Simulation summary

Task: estimate the OFR2 result for TiAu₂ [No. 139].
Answer: spin magnetic moment of Ti 0.52 μB

Q: What does DFT-r2SCAN give for FeV₂O₄ [No. 227]?
A: The spin magnetic moment of Fe is 3.52 μB and the spin magnetic moment of V is 1.63 μB.
Experimentally, FeV2O4 (Fd-3m) has an ordered moment of 0.85 μB (spinel, for V).

Task: estimate the DFT-HSE06 result for NbIr [P4/mmm].
Answer: single-crystal elastic constant C33 514 GPa, single-crystal elastic constant C44 136 GPa and single-crystal elastic constant C66 49.0 GPa

Q: What does DFT-HSE06 give for ZrSeS [No. 156] (on the r2SCAN+rVV10 structure)?
A: The calculated direct gap E_g^dir is 2.05 eV.